As measured, AlAs (zinc blende, F-43m) has a smallest direct gap of 2.9 eV (photoresponse of surface barrier contact). WZ AlAs was studied in GW (G₀W₀@LDA), where its calculated direct band gap equals 2.319 eV.
Al3S4 (No. 227) was studied in PET-MAD-S 1.6 (machine-learned potential), where its lowest zone-centre optic mode frequency (negative when imaginary) equals 140.9 cm-1.
ZrTi3Si2Ge2 (No. 6) was studied in DFT (PBEsol), where its unit cell dimension a equals 5.129 Å, its unit cell dimension b equals 3.656 Å, its c-axis lattice parameter equals 7.203 Å, its density equals 5.731 g cm⁻³, its average distance from each atom to its closest neighbor equals 2.527 Å and its lattice angle β of the conventional cell equals 110.6 degrees.
Within DFT (PBE), Na2NbSbO6 (No. 148) is found to have a calculated band gap of 2.45 eV.
Cd4BeTe5 (R3m) was studied in DFT (PBEsol), where its E_form equals -0.32 eV atom⁻¹.
Nb2V2CN3 (Imm2) (+1.5% uniaxial strain along [001]) was studied in PET-MAD-S 1.6 (machine-learned potential), where its average volume per atom equals 10.0 Å3/atom.
In2GaP3 (No. 119) was studied in HSE06@PBE, where its calculated band gap equals 1.58 eV.
Within optB88-vdW, WZrS3Se (No. 156) is found to have an electronic DOS in a window of about ±0.2 eV centered on the Fermi energy of 0.288 states/eV per atom.
As measured, ZrSiO4 (phase not stated) has a band gap of 6.5 eV. ZrSiO4 (No. 186) was studied in HSE06@PBE, where its calculated band gap equals 6.49 eV.
Within mBJ, KLaTi2O6 (Pmm2) (on the lattice of KLaHf2O6) is found to have a calculated band gap of 3.12 eV.
Within revPBE, Nb3AlN4 (No. 221) (remark: doubtful: it includes the strain energy of another functional's geometry) is found to have an E_form of -0.69 eV atom⁻¹.
Within SevenNet-0 (machine-learned potential), Zr4CN (No. 13) is found to have an E_form of -0.92 eV atom⁻¹.